{"formula": "Mn₂ZnAl", "sg": "P4/mmm", "xc": "DFT (PBEsol)", "unit-cell parameter a [Å]": 2.704, "c-axis length [Å]": 6.972, "crystallographic density Dx [g/cc]": 6.585, "average distance from each atom to its closest neighbor [Å]": 2.586, "separation of the closest pair of atoms [Å]": 2.585}
{"formula": "ordered Ge₁.₅Si₁.₅N₄", "sg": "Pm", "case": "O substituting for N (site 1 of 8), 1 in every 16 substituted", "xc": "DFT (PBE)", "unit-cell parameter a [Å]": 8.032, "lattice constant b [Å]": 3.016, "c-axis length [Å]": 7.869, "mean distance between the dopant and its 3 nearest neighbours [Å]": 1.882, "relative change in volume per atom [%]": 1.882}
{"formula": "ordered Mg₀.₅Cd₀.₅S", "sg": "R3m", "xc": "DFT (PBEsol)", "unit-cell parameter a [Å]": 4.065, "c-axis length [Å]": 19.82}
{"formula": "NaCoF₄", "sg": "Cmmm", "case": "O substituting for F (next to 1 Co), x_O = 12.5%", "xc": "DFT (PBEsol)", "unit-cell parameter a [Å]": 6.826, "lattice constant b [Å]": 7.111, "c-axis length [Å]": 3.111, "average distance from the dopant site to its nearest neighbor [Å]": 1.607, "relative change in volume per atom [%]": -1.346}
{"formula": "rubidium bromide", "sg": "P4/mmm", "case": "Se substituting for Br, +1% equibiaxial strain parallel to (001), Se doping level 12.5%", "xc": "DFT (LDA)", "unit-cell parameter a [Å]": 4.007, "c-axis length [Å]": 3.948, "mean distance between the dopant and its 8 nearest neighbours [Å]": 3.470, "relative change in volume per atom [%]": -0.172}
{"formula": "Pt₃Se₄S₂", "sg": "R3", "xc": "PBE+D3(BJ)", "unit-cell parameter a [Å]": 6.422, "c-axis length [Å]": 14.28, "crystallographic density Dx [g/cc]": 9.428, "average distance from each atom to its closest neighbor [Å]": 2.465, "average interlayer spacing [Å]": 4.760}
{"formula": "Ca2AgZn", "sg": "Amm2", "xc": "DFT (PBEsol)", "unit-cell parameter a [Å]": 4.351, "lattice constant b [Å]": 4.212, "c-axis length [Å]": 11.24, "crystallographic density Dx [g/cc]": 4.086, "average distance from each atom to its closest neighbor [Å]": 2.903, "separation of the closest pair of atoms [Å]": 2.658}
{"formula": "CaGa₂", "sg": "P6₃/mmc", "xc": "DFT (r2SCAN)", "unit-cell parameter a [Å]": 4.443, "c-axis length [Å]": 7.366, "crystallographic density Dx [g/cc]": 4.735, "average distance from each atom to its closest neighbor [Å]": 2.757, "separation of the closest pair of atoms [Å]": 2.644, "experimental value": "a = 4.471, c = 7.392 Å (Guinier powder XRD)"}